DFT results

As measured, CuSO4 (Pnma) has a formation enthalpy of -184.36 kcal/mol (chalcocyanite). Calculations on chalcocyanite (CuSO₄) with DFT-PBEsol yield a formation energy of -1.12 eV/atom.

Calculations on mixed-valence perovskite AuCsCl₃ with SCAN yield a formation energy of -1.29 eV/atom.

With r2SCAN+D4, we obtain for RbCu2VS4 (Ama2) a formation energy of -0.97 eV/atom.

With LAK, we obtain for CoGa2O4 (Imma) a formation energy of -1.91 eV/atom.

In the lab, CuS (P63/mmc) shows a formation enthalpy of -53.1 kJ/mol, or -0.275 eV/atom (298 K). Calculations on covellite CuS (P63/mmc) with DFT-HSE06 yield a formation energy of -0.26 eV/atom.

In the lab, PtGd (Pnma) shows a formation enthalpy of -218.6 kJ/mol (powder, direct synthesis calorimetry). Calculations on PtGd (Pnma, no. 62) with BEEF-vdW, with its ensemble's spread yield a formation energy of -1.22 eV/atom.

Measurements on GaTiCo2 (Fm-3m) find a formation enthalpy of -0.5617 eV/atom (powder, 298 K, high-temperature direct synthesis calorimetry). With DFT-PBE, we obtain for full-Heusler GaTiCo₂ a formation energy of -0.52 eV/atom.

In experiments on NiTe2 (P-3m1), the formation enthalpy is -21 kcal/mol (298 K). With rev-vdW-DF2, we obtain for CdI2-type NiTe₂ a formation energy of -0.24 eV/atom.

With r2SCAN0, we obtain for 8H hexagonal perovskite Ta₃Ba₄LiO₁₂ a formation energy of -3.28 eV/atom.

Calculations on IrSe₂ (Pnma, no. 62) with revTPSS yield a formation energy of -0.27 eV/atom.

Experiment gives GaTiNi2 (Fm-3m) a formation enthalpy of -170 kJ/mol (give or take 0.023, by high-temperature direct reaction calorimetry). Calculations on Heusler GaTiNi₂ with MACE-MPA-0 (a learned potential that was trained on PBE), at its own relaxed structure and not DFT's yield a formation energy of -0.54 eV/atom.

With DFT-HSE06, we obtain for KSb5S8 (Pc) a formation energy of -0.42 eV/atom.